DFT results

Within r2SCAN meta-GGA, B1 Co1 Mn1 (space group Pnma) is found to have a calculated band gap of 0.00 eV.
Within DFT (PBE), B4 Co1 La1 Ni3 (space group P$\bar{1}$) is found to have a magnetic moment of 0.00 μB/atom.
Cl3 Ir1 Te6 (space group R$\bar{3}$c) was studied in r2SCAN+D4, where its volume equals 29.5 Å³/atom.
YFe4Pt2 (space group P42/mnm) was studied in r2SCAN meta-GGA, where its formation energy equals -0.42 eV/atom.
Co1 O6 Sr2 U1 (space group P2$_1$/c) was studied in r2SCAN+U, where its density equals 6.82 g/cm³ and its energy above competing phases equals 10 meV/atom.
Bi1 Na2 Pt1 (space group F$\bar{4}$3m) was studied in HSE06 hybrid DFT, where its magnetic moment equals 0.00 μB/atom.
Within DFT (PBE), B6 Nb3 U1 (space group Amm2) is found to have a largest atomic moment of 0.93 μB, a magnetisation of 0.00 T, a size of the spin polarisation at Fermi level of 0.0 % and a lead of parallel spins over the best other order of -11 meV per magnetic atom.
Within DFT (PBE), Ca2 Pt1 Si1 (space group Amm2) is found to have a magnetic moment of 0.00 μB/atom.
LuRh6SbAs3 (space group P-6m2) was studied in DFT (PBEsol), where its density equals 10.88 g/cm³ and its states at Fermi level equals 0.55 per eV per atom.
RbOH·2H$_2$O (space group I4mm) was studied in r2SCAN meta-GGA, where its volume equals 9.8 Å³/atom.
Within r2SCAN linear response, mean field, Ba1 Co1 S2 (space group Cmcm) (transition: Néel) is found to have a mean-field Néel temperature by linear response of 604 K.
F5 Li2 Mg1 Na1 (space group Cmcm) was studied in r2SCAN meta-GGA, where its magnetic moment equals 0.00 μB/atom.
Within r2SCAN+rVV10, In2TiBr6 (space group P-3) is found to have a magnetic moment of 0.00 μB/atom.
Bi2 Hf4 Si1 (space group I4/mcm) was studied in r2SCAN meta-GGA, where its density equals 12.31 g/cm³, its energy above competing phases equals 12 meV/atom, its cohesive energy equals 5.42 eV/atom and its states at Fermi level equals 0.73 per eV per atom.
delafossite CuRhO$_2$ (space group R$\bar{3}$m) was studied in HSE06 hybrid DFT, where its calculated least direct gap equals 3.01 eV.
Within r2SCAN meta-GGA, Re1 Ru1 V2 (space group Fm$\bar{3}$m) is found to have a bulk modulus of 278 GPa.
Experimentally, K2 O12 P4 Sr1 (I-4) has a volume of 14.74 Å³/atom (296 K, diffraction). K2 O12 P4 Sr1 (space group I$\bar{4}$) was studied in DFT (PBE), where its volume equals 15.8 Å³/atom.
Ca1 Fe2 O6 Sr1 (space group Fm$\bar{3}$m) was studied in r2SCAN+U, where its density equals 5.01 g/cm³, its energy above competing phases equals 22 meV/atom and its states at Fermi level equals 0.11 per eV per atom.
Au7 Sc22 Sm4 (space group R$\bar{3}$) was studied in r2SCAN meta-GGA (remark: 4f moments left out; the magnetic order is undecided), where its magnetic moment equals 0.05 μB/atom.
Cu8 Rb3 Se6 (space group C2/m) was studied in r2SCAN meta-GGA, where its density equals 5.69 g/cm³, its energy above competing phases equals 17 meV/atom, its cohesive energy equals 3.41 eV/atom and its states at Fermi level equals 0.32 per eV per atom.
Within r2SCAN+rVV10, Cd1 I3 Tl1 (space group R3c) is found to have a calculated band gap of 1.40 eV.
Experiment gives Cl1 Tl1 (Pm-3m) a cohesive energy of 2.6 eV per atom. Experiment gives Cl1 Tl1 (cubic, Pm-3m) a density of 7 g/cm³ (293 K). Cl1 Tl1 (space group P$\bar{6}$m2) was studied in r2SCAN meta-GGA, where its density equals 6.01 g/cm³, its energy above competing phases equals 17 meV/atom and its cohesive energy equals 2.85 eV/atom.
Ru3 Sm1 (space group Pm$\bar{3}$m) was studied in DFT (PBE) (remark: 4f moments left out), where its magnetic moment equals 0.00 μB/atom.
F6 Hf1 Sr1 (space group P$\bar{3}$1c) was studied in HSE06 hybrid DFT, where its calculated band gap equals 9.45 eV.
Experimentally, Fe2VO4 (spinel, Fd-3m) has a saturation moment per atom of 0.109 μB (4.2 K). Within r2SCAN meta-GGA, Fe2VO4 (space group Pmma) (remark: the magnetic order is undecided) is found to have a magnetic moment of 0.00 μB/atom.
As measured, Br1 I1 Sr1 (Pnma) has an optical gap of 5.7 eV (78 K). Br1 I1 Sr1 (space group P4/nmm) was studied in HSEsol, where its calculated least direct gap equals 4.70 eV, its calculated band gap with spin-orbit coupling equals 4.36 eV, its density equals 4.86 g/cm³ and its energy above competing phases equals 34 meV/atom.
Within an optimally tuned hybrid (PBE-based, with a spin-orbit correction), Bi1 F1 O2 Pb1 (space group P2$_1$/m) is found to have a calculated excess of the least direct gap over the band gap, by the optimally tuned hybrid of 0.11 eV.
H2 O2 Zn1 (space group Cm) was studied in HSE06 hybrid DFT, where its calculated band gap equals 4.00 eV.
Ba1 Bi5 Ti3 (space group P6/mmm) was studied in r2SCAN meta-GGA, where its volume equals 29.1 Å³/atom.
NaAlS2 (space group Pna21) was studied in a fit to the RPA's screening (on r2SCAN's bands), where its inverse range of the screening equals 1.18 Å⁻¹.
B3 Na1 O5 (space group P2$_1$) was studied in r2SCAN meta-GGA, where its bulk modulus equals 45 GPa.
Within r2SCAN meta-GGA, Si1 Te3 Y1 (space group P2$_1$/c) is found to have a calculated band gap of 1.54 eV.